First-principles data

BiCuSCl2 in Cmcm, Br_S center, doped with 16.7% bromine; PBE+D3(BJ); length of lattice vector a: 4.201 Å; b: 12.29 Å; c lattice constant: 8.498 Å; mean distance between the dopant and its 2 nearest neighbours: 2.674 Å; per-atom volume change ΔV/V0: 3.238 %
GaSbTe3, 2D slab; PBEsol; length of lattice vector a: 4.092 Å; avg. NN distance rNN: 2.874 Å; out-of-plane distance between the outermost atoms: 6.992 Å; mean bond length at the Ga site for 6-fold coordination: 2.865 Å
Al2CoRu in P4/mmm; PBEsol; length of lattice vector a: 2.919 Å; c lattice constant: 5.806 Å; density: 7.184 g cm⁻³; avg. NN distance rNN: 2.510 Å; separation of the closest pair of atoms: 2.496 Å
D03-ordered triiron aluminide, In_Al center, on 1 of 8 sublattice sites; PBE; length of lattice vector a: 5.774 Å; mean distance between the dopant and its 8 nearest neighbours: 2.580 Å; per-atom volume change ΔV/V0: 2.003 %
AlGaY2O6 in R3, In_Y center (site 1 of 2), on 1 of 8 sublattice sites; PBEsol; length of lattice vector a: 5.260 Å; c lattice constant: 14.29 Å; mean distance between the dopant and its 6 nearest neighbours: 2.225 Å; per-atom volume change ΔV/V0: -0.640 %
pilsenite (Bi4Te3) in R-3m; PBE+D3(BJ); length of lattice vector a: 4.446 Å; c lattice constant: 41.49 Å; vs expt.: a = 4.43, c = 41.87 Å (laitakarite type)
2H-silicon carbide in P6_3mc, Ge_C center, on 1 of 18 sublattice sites; r²SCAN; length of lattice vector a: 3.120 Å; c lattice constant: 5.129 Å; mean distance between the dopant and its 4 nearest neighbours: 2.177 Å; per-atom volume change ΔV/V0: 4.638 %
InSbSeTe2 in R3m; PBE+D3(BJ); length of lattice vector a: 4.170 Å; c lattice constant: 28.64 Å; density: 6.592 g cm⁻³; avg. NN distance rNN: 2.894 Å; average interlayer distance d: 9.546 Å
NbBiTe4 in Imma; PBEsol; length of lattice vector a: 7.477 Å; b: 8.709 Å; c lattice constant: 11.89 Å; density: 6.967 g cm⁻³; avg. NN distance rNN: 2.835 Å; separation of the closest pair of atoms: 2.788 Å
Sn3Rb in P6_3/mmc; PBEsol; length of lattice vector a: 7.602 Å; c lattice constant: 5.336 Å; density: 5.492 g cm⁻³; avg. NN distance rNN: 3.232 Å; separation of the closest pair of atoms: 3.063 Å
Heusler FeCo2Ge in Fm-3m; PBEsol; length of lattice vector a: 5.648 Å; vs expt.: a = 5.738 Å
MnCdSe2 in C2/m; PBEsol; length of lattice vector a: 6.768 Å; b: 3.870 Å; c lattice constant: 6.344 Å
MoB-type tungsten monoboride, Ta_W center, doped with 12.5% tantalum; LDA; length of lattice vector a: 3.108 Å; c lattice constant: 16.85 Å; mean distance between the dopant and its 7 nearest neighbours: 2.350 Å; per-atom volume change ΔV/V0: 0.866 %
barium cuprate in Cmcm; r²SCAN; length of lattice vector a: 3.958 Å; b: 16.50 Å; c lattice constant: 4.036 Å
ScB7N8 in Cm; rev-vdW-DF2; length of lattice vector a: 14.72 Å; b: 2.571 Å; c lattice constant: 8.716 Å
AlInCu2O4 in R-3m, Ge_Al center, on 1 of 4 sublattice sites; r²SCAN; length of lattice vector a: 3.103 Å; c lattice constant: 34.80 Å; mean distance between the dopant and its 6 nearest neighbours: 2.092 Å; per-atom volume change ΔV/V0: 2.570 %
ordered NbAs0.25P0.75 in C2, Si_P center (site 1 of 2), doped with 8.33% silicon; r²SCAN; length of lattice vector a: 4.774 Å; b: 11.51 Å; c lattice constant: 4.774 Å; mean distance between the dopant and its 6 nearest neighbours: 2.604 Å; per-atom volume change ΔV/V0: 0.371 %
gallium phosphide, Si_Ga center, on 1 of 16 sublattice sites; PBE; length of lattice vector a: 5.497 Å; mean distance between the dopant and its 4 nearest neighbours: 2.301 Å; per-atom volume change ΔV/V0: -0.234 %
Ta2TiMoS8 in Pmm2; r2SCAN+D3(BJ); length of lattice vector a: 3.272 Å; b: 12.18 Å; c lattice constant: 5.730 Å
AlGa2AsSb2 in Cmc2_1, Te_Sb center (next to 2 Al and 2 Ga), doped with 12.5% tellurium; PBEsol; length of lattice vector a: 4.286 Å; b: 21.83 Å; c lattice constant: 6.919 Å; mean distance between the dopant and its 4 nearest neighbours: 2.730 Å; per-atom volume change ΔV/V0: 0.847 %
ordered GaSe0.75S0.25 in P3m1, Zn_Ga center (site 2 of 4), 6.25% Zn doping, +2% biaxial strain in the (0001) plane; PBE+D3(BJ); length of lattice vector a: 3.812 Å; c lattice constant: 15.29 Å; mean distance between the dopant and its 4 nearest neighbours: 2.399 Å; per-atom volume change ΔV/V0: -1.647 %
Mo2TaC3 in P-6m2; PBE; length of lattice vector a: 2.960 Å; c lattice constant: 17.09 Å
Zn2AuPtGe2 in R3m, Ga_Ge center (next to 1 Au, 3 Pt and 6 Zn), on 1 of 8 sublattice sites; PBEsol; length of lattice vector a: 4.222 Å; c lattice constant: 20.85 Å; mean distance between the dopant and its 10 nearest neighbours: 2.813 Å; per-atom volume change ΔV/V0: -0.130 %
ordered KCl0.6Br0.4 in C2/m; PBE; length of lattice vector a: 15.26 Å; b: 4.605 Å; c lattice constant: 11.29 Å